[mBJ] Rb2PtSe2 [Immm], on the lattice of Rb2PtS2: calculated electronic band gap = 1.60 eV
[PBE] indium(II) telluride (InTe) [Fm3̄m, cubic], P = 2 GPa: calculated electronic band gap = 0.00 eV; vs experimental value: InTe (I4/mcm) at ambient pressure: band gap = 0.22 eV (polycrystal, optical absorption)